{"compound": "α-GeTe", "system": "biaxial ε∥ = -0.8%, (11-20) plane", "method": "PET-OMat-S (machine-learned potential)", "strain energy [meV atom⁻¹]": 0.691, "⟨σ∥⟩ (tension positive) [GPa]": -0.507}
{"compound": "orthorhombic tridymite (SiO2)", "space_group": "C2221", "method": "DFT (r2SCAN)", "calculated E_gap [eV]": 6.30, "experiment": "SiO2 (α-quartz, P3121): band gap 8.9 eV"}
{"compound": "SnFeCu2Se4", "space_group": "No. 42", "method": "PW91", "total magnetic moment per atom [μB per atom]": 0.00}
{"compound": "zuktamrurite (FeP2)", "method": "GW (G₀W₀@PBE)", "calculated E_gap [eV]": 0.55, "experiment": "band gap 0.37 eV"}
{"compound": "Al2AsSbO8", "space_group": "No. 16", "method": "PBE+D3(BJ)", "me* [mₑ]": 0.50}
{"compound": "RuZrGe2Si2", "space_group": "No. 5", "system": "-2% strain applied along the [010] axis", "method": "DFT (PBE)", "V/N [Å^3/atom]": 15.7}
{"compound": "CuAuNa4P2", "space_group": "No. 12", "method": "PBE+D3(BJ)", "directionally averaged hole effective mass (harmonic mean) [mₑ]": 0.423}
{"compound": "InBNAs", "space_group": "No. 156", "method": "PET-OMat-S (machine-learned potential)", "elastic stiffness c11 [GPa]": 200.2, "elastic stiffness c12 [GPa]": 57.13, "elastic stiffness c13 [GPa]": 61.74, "elastic stiffness c33 [GPa]": 191.9, "elastic stiffness c44 [GPa]": -42.23}
{"compound": "moncheite (PtTe2)", "method": "vdW-DF2", "remark": "doubtful: it relaxed to a cell whose proportions differ from the given one's by over 8%", "V/N [Å^3/atom]": 31.0, "experiment": "volume 24.43 Å³/atom (diffraction)"}
{"compound": "Cr4S3Se3", "space_group": "No. 146", "system": "+0.8% strain applied along the [0001] axis", "method": "LAK", "maximum spin magnetic moment on a single atom [μB]": 2.982}
{"compound": "Nb3TaP4", "space_group": "No. 5", "method": "PET-OMAD-S (machine-learned potential)", "frequency of the lowest Γ-point optical mode (negative values denote imaginary frequencies) [cm⁻¹]": 126.2}
{"compound": "HfSiC2", "space_group": "No. 160", "system": "biaxial ε∥ = +1.5%, (0001) plane", "method": "HSE06@PBE", "calculated minimum vertical band gap [eV]": 2.205}
{"compound": "Ti2Zr2HfN5", "space_group": "No. 160", "system": "biaxial ε∥ = +0.8%, (0001) plane", "method": "PET-OMAD-S (machine-learned potential)", "strain energy [meV atom⁻¹]": 1.676, "⟨σ∥⟩ (tension positive) [GPa]": 3.111}
{"compound": "YAlO3", "space_group": "Pnma", "method": "DFT (PBEsol)", "remark": "without LO-TO splitting", "highest optical phonon frequency at Γ [cm⁻¹]": 716}
{"compound": "KO3Cl", "space_group": "Pnma", "method": "PBE0@PBE", "calculated minimum vertical band gap [eV]": 8.148, "experiment": "KO3Cl (P21/m): band gap 8.0 eV (reflection and photoemission yield spectra)"}
{"compound": "TiHf3S8", "space_group": "No. 25", "method": "DFT (PBE)", "aggregate shear-wave velocity VS [km/s]": 1.514, "Debye temperature from elastic constants [K]": 167.4}
{"compound": "La3ScO6", "space_group": "R-3", "method": "vdW-DF-cx", "remark": "doubtful: it includes the strain energy of another functional's geometry", "ΔHf [eV per atom]": -3.64}
{"compound": "PbGe7", "space_group": "No. 156", "system": "+1.2% strain applied along the [1-100] axis", "method": "DFT (PBE)", "cell length a [Å]": 4.202, "cell length c [Å]": 13.86, "ρ [g/cm^3]": 5.651, "mean nearest-neighbour (NN) spacing [Å]": 2.537, "shortest bond length from Pb to its first coordination sphere [Å]": 2.688, "d_max from Pb to its first coordination shell [Å]": 2.765}
{"compound": "Ru6CN2", "space_group": "P312", "method": "DFT (LDA)", "average DOS within approximately ±0.2 eV of the Fermi level [states/eV per atom]": 0.913}
{"compound": "Pb2ZrTiO6", "space_group": "P4mm", "method": "r2SCAN+rVV10", "bulk modulus [GPa]": 123, "experiment": "PbZr0.5Ti0.5O3 (alloy): bulk modulus 76 GPa (ceramic, sample possibly porous)"}
{"compound": "NiPdSi4", "space_group": "No. 166", "method": "MACE-MPA-0 (machine-learned potential)", "remark": "doubtful: it relaxed to a cell whose proportions differ from the given one's by over 8%", "bulk modulus [GPa]": 147}
{"compound": "GaTlZnO4", "space_group": "No. 160", "method": "DFT (r2SCAN)", "calculated E_gap [eV]": 0.87}
{"compound": "Sc3Mn3Sn2", "space_group": "P-6m2", "method": "MACE-MPA-0 (machine-learned potential)", "remark": "without LO-TO splitting", "highest optical phonon frequency at Γ [cm⁻¹]": 197}
{"compound": "K2ClBr", "space_group": "No. 166", "system": "(0001)-plane biaxial strain: +1%, cell clamped out of plane", "method": "r2SCAN+D3(BJ)", "remark": "doubtful", "directionally averaged hole effective mass (harmonic mean) [mₑ]": 1.814}
{"compound": "WZ AlAs", "method": "DFT (LDA)", "V/N [Å^3/atom]": 22.3, "experiment": "AlAs (F-43m): volume 22.67 Å³/atom (diffraction)"}
{"compound": "NiRuGeSi", "space_group": "No. 31", "method": "DFT (PBEsol)", "V/N [Å^3/atom]": 13.3}
{"compound": "Ni2Co3Si10", "space_group": "No. 71", "method": "DFT (PBE)", "d_max from Co to its first coordination shell [Å]": 2.323}
{"compound": "Zn3MgO4", "space_group": "No. 8", "method": "PW91", "V/N [Å^3/atom]": 12.3}
{"compound": "Zn2AsH", "space_group": "No. 123", "method": "DFT (PBEsol)", "bulk modulus [GPa]": 85}
{"compound": "Cr2TiGe6", "space_group": "No. 21", "method": "DFT (r2SCAN)", "total magnetic moment per atom [μB per atom]": 0.44}
{"compound": "Nb5Si3", "space_group": "I4/mcm", "method": "LDA (VWN)", "average DOS within approximately ±0.4 eV of the Fermi level [states/eV per atom]": 0.435}
{"compound": "WS2", "system": "atomically thin sheet", "method": "HSE06@PBE", "calculated E_gap [eV]": 2.34}